Simulation summary

K2LaRuO6 in Fm-3m, #225 by PBEsol -> volume 15.1 Å³/atom
FePt2Ni in P4/mmm, -0.5% uniaxial strain along [100] by EAM (force field) -> volume 12.7 Å³/atom
AgBiSb2Te4 in Pmmm, #47 by MACE-MPA-0 (machine-learned potential) -> volume 31.1 Å³/atom
Ti2TaMoRh2 in P4mm, #99 by PET-OMat-S (machine-learned potential) -> volume 15.8 Å³/atom
vanadium dioxide in Fm-3m, #225 by PET-OMat-S (machine-learned potential) -> volume 9.2 Å³/atom; vs measured: VO2 (P21/c): volume 9.84 Å³/atom (diffraction)
PtAgCu6 in P4/mmm, #123 by r²SCAN+SOC -> volume 12.7 Å³/atom
Hf2Ge in I4/mcm, #140, -1.6% (110) biaxial strain by PBEsol -> volume 18.4 Å³/atom
ScHfNi4Al2 in P-6m2, #187 by TM -> volume 14.1 Å³/atom
ZrNbC in P-3m1, #164 by r²SCAN -> volume 15.6 Å³/atom
CaInSn in P6_3/mmc, #194 by r²SCAN -> volume 26.9 Å³/atom
Ni7Pd2 in P-62m, #189 by PBEsol -> volume 11.6 Å³/atom
C6H6F8O6 in C2/c by LDA -> volume 9.5 Å³/atom; vs measured: volume 11.06 Å³/atom (293 K, diffraction)
NiTiSb2O8 in Cmmm, #65 by r²SCAN -> volume 11.0 Å³/atom
DyPtPb in F-43m by PBEsol (remark: not the ground state) -> volume 24.7 Å³/atom
MgCd2Te3 in Cm, Cm order by r²SCAN -> volume 34.7 Å³/atom
Pd2Al in P6_3/mmc, #194 by PET-MAD-S 1.6 (machine-learned potential) -> volume 14.5 Å³/atom
SnSTe in P3m1, #156 by rev-vdW-DF2 -> volume 27.1 Å³/atom
CoNb6 in I4/mmm, #139, +1.5% uniaxial deformation along [001] by PET-MAD-S 1.6 (machine-learned potential) -> volume 17.0 Å³/atom
SrMgAuSi2 in I-4m2, #119 by HSE06 -> volume 20.5 Å³/atom
TaNb2Si2 in P4/mbm, +0.8% biaxial strain in the (110) plane by PBEsol -> volume 15.7 Å³/atom
Mg5Ag6Cd in Immm by HSE06 -> volume 18.5 Å³/atom
zinc metasilicate ilmenite, +1% (10-10) biaxial strain by r²SCAN -> volume 9.1 Å³/atom; vs measured: unstrained ZnSiO3 (C2/c): volume 11.05 Å³/atom (diffraction)
C2H2N4O12 in P2_1/c, #14, -1.2% (010) biaxial strain by PET-OMat-S+D3(BJ) (machine-learned potential) -> volume 11.9 Å³/atom; vs measured: unstrained C2H2N4O12 (P21/c): volume 11.43 Å³/atom (173 K, diffraction)
Ti5Pt4Al in P4/mmm by r²SCAN -> volume 15.7 Å³/atom
InAlB2Sb4 in I-42m, #121 by r²SCAN -> volume 24.8 Å³/atom
SiGe4C3 in I-42m, +4.5% biaxial strain in the (100) plane by HSE06 -> volume 14.8 Å³/atom
Ti3C2As in P63/mmc, -1% biaxial strain in the (10-10) plane by PBEsol -> volume 11.8 Å³/atom
PbZn5Se4Te2 in P3m1 by PBEsol -> volume 26.5 Å³/atom
YScFe2CGe2 in Cm, #8 by r²SCAN -> volume 15.2 Å³/atom
AgAlO2 in P63/mmc, -1.2% biaxial strain in the (11-20) plane by TPSS -> volume 11.0 Å³/atom; vs measured: unstrained AgAlO2 (P63/mmc): volume 11.09 Å³/atom (diffraction)
Ni2CuAl4 in I4/mmm, #139 by r²SCAN+rVV10 -> volume 13.2 Å³/atom
Cr3Ni in Pm-3n, #223, +0.5% (001) biaxial strain by PET-OMat-S (machine-learned potential) -> volume 11.4 Å³/atom